Simulation summary

Task: estimate the DFT (PBEsol) result for monoclinic GaAl3As4 (space group Cc).
Answer: E_rel (reference: Cm ordering, 42% unlike pairs) -0.006 meV atom⁻¹

Task: estimate the CHGNet 0.3.0 (machine-learned potential) result for rhombohedral Sc3In2N5 (space group R-3m).
Answer: atomic volume 12.1 Å3/atom

Q: What does r2SCAN meta-GGA give for vacancy-ordered double perovskite K2SnCl6 (space group Fm-3m) (+2% [111] uniaxial strain, lateral dimensions fixed)?
A: The mean nearest-neighbour (NN) spacing is 2.687 Å, the min. Sn–1NN distance is 2.444 Å and the first-shell Sn bond distance (max.) is 2.444 Å.

Q: What does PBE+D3 give for rutile SnO2 (under biaxial strain of +3% in the (001) plane)?
A: The atomic volume is 13.2 Å3/atom.
Experimentally, unstrained SnO2 (P42/mnm) has a volume of 11.91 Å³/atom (diffraction).

Task: estimate the PBE+U result for Li2FeGe2O6 (space group Fdd2).
Answer: ΔH_f -2.14 eV/atom

Task: estimate the r2SCAN meta-GGA result for monoclinic ZrPd3Si2Ge2 (space group Pm).
Answer: density of electronic states g(E) within roughly 0.2 eV on either side of the Fermi level 0.466 states/eV per atom

Task: estimate the PET-OMAD-S (machine-learned potential) result for tetragonal ScInN2 (space group I4_1/amd).
Answer: atomic volume 11.9 Å3/atom

Task: estimate the r2SCAN meta-GGA result for orthorhombic Cu4Ag2GaSn (space group Amm2) (under biaxial strain of +1% in the (010) plane).
Answer: atomic volume 14.8 Å3/atom

Q: What does DFT (PBEsol) give for a freestanding sheet of As2Te3 (uniaxial ε = -1.5% along the shortest lattice translation)?
A: The ionization potential is 4.66 eV.

Task: estimate the AM05 result for orthorhombic Ru2P (space group Pnma) (+1% (001) biaxial strain, out-of-plane dimension fixed).
Answer: density of electronic states g(E) within roughly 0.4 eV on either side of the Fermi level 0.918 states/eV per atom

Task: estimate the PET-OMat-S (machine-learned potential) result for rocksalt VN (space group Fm-3m).
Answer: ΔH_f -1.04 eV/atom
As measured, it has a formation enthalpy of -218 kJ/mol, or -1.13 eV/atom (face centred cubic).

Q: What does HSE06 hybrid DFT give for MgCd2ZnS4 (space group Pmmm)?
A: The calculated smallest direct gap is 1.401 eV.

Q: What does WC give for a sheet of BiNbS2Se2 (+4.5% biaxial strain in its plane)?
A: The calculated smallest direct gap is 0.776 eV.

Task: estimate the TPSS result for hexagonal ZrTiN2 (space group P-6m2).
Answer: density of electronic states g(E) within roughly 0.2 eV on either side of the Fermi level 0.289 states/eV per atom and mean Fermi speed 4.169 10⁵ m/s

Task: estimate the r2SCAN meta-GGA result for tetragonal YScV2Si4S4 (space group I4mm) (under biaxial strain of +0.8% in the (001) plane).
Answer: atomic volume 16.3 Å3/atom

Q: What does GLLB-SC give for monoclinic SnSi3CGe3 (space group Cm)?
A: The CBM effective mass is 0.25 mₑ.

Task: estimate the SevenNet-0 (machine-learned potential) result for rhombohedral Na2TaNbO6 (space group R3).
Answer: C44 40.35 GPa, ν_H 0.300, polycrystalline longitudinal sound velocity 5.675 km/s, aggregate shear-wave velocity V_S 3.035 km/s and Debye temperature derived from elastic moduli 436.1 K

Task: estimate the DFT (PBEsol) result for tetragonal PbGe3 (space group P-4m2).
Answer: lowest Γ-point phonon frequency excluding acoustic modes (imaginary reported as negative) 40.47 1/cm

Q: What does PBE0 give for trigonal SiC (space group P3m1)?
A: The calculated electronic band gap is 3.43 eV.
Experimentally, SiC (phase not stated) has a band gap of 3.0 eV (indirect, at low temperature).

Q: What does GFN1-xTB (tight binding) give for zincblende InP (under uniaxial strain of -1.5% in the [110] direction)?
A: The atomic volume is 26.5 Å3/atom.
Experimentally, unstrained InP (F-43m) has a volume of 25.03 Å³/atom (diffraction).

Task: estimate the MACE-MPA-0 (machine-learned potential) result for trigonal Cd8S4Se3Te (space group P3m1).
Answer: atomic volume 29.0 Å3/atom

Task: estimate the PET-OMAD-S+D3(BJ) (machine-learned potential) result for hexagonal Ca2Cl3Br (space group P-6m2).
Answer: atomic volume 33.1 Å3/atom

Q: What does DFT (PBE) give for orthorhombic Ni2TlSb (space group Cmc2_1)?
A: The ΔH_f is 0.07 eV/atom.

Task: estimate the GW (G₀W₀@PBE) result for trigonal PbSi3C4 (space group P3m1).
Answer: calculated smallest direct gap 1.837 eV

Q: What does DFT-LDA give for tetragonal Sr3Hf3In2C2 (space group P-4m2)?
A: The ΔH_f is -0.08 eV/atom.

Q: What does optB88-vdW give for orthorhombic Co2NiAg (space group Pmm2) (remark: doubtful: it includes the strain energy of another functional's geometry)?
A: The ΔH_f is 0.35 eV/atom.

Task: estimate the SevenNet-0 (machine-learned potential) result for AuCuSn2 (space group Pnnm).
Answer: ΔH_f -0.11 eV/atom

Q: What does DFT (PBEsol) give for a freestanding sheet of SnPtTe4 (ε_biax = +1.2% in plane)?
A: The EA is 4.84 eV.

Task: estimate the PBE+SOC result for a freestanding sheet of GeBr2.
Answer: calculated electronic band gap 2.29 eV

Task: estimate the SevenNet-l3i5 (machine-learned potential) result for tetragonal TiNbC2 (space group P4/mmm) (under biaxial strain of +1.5% in the (001) plane).
Answer: atomic volume 11.2 Å3/atom

Task: estimate the PBE0 result for rhombohedral LiCuHBr (space group R3m).
Answer: calculated electronic band gap 4.47 eV

Task: estimate the r2SCAN meta-GGA result for antifluorite Li2Te (at 1 GPa).
Answer: unit-cell parameter a 6.423 Å, crystallographic density D_x 3.547 g cm⁻³, mean nearest-neighbour (NN) spacing 2.781 Å, min. Li–1NN distance 2.781 Å, first-shell Li bond distance (max.) 2.781 Å and ΔV/V_0 -3.506 %
In the lab, Li2Te (fluorite, Fm-3m) at ambient pressure shows a = 6.5 Å (X-ray diffraction) and a density of 3.39 g/cm³ (X-ray).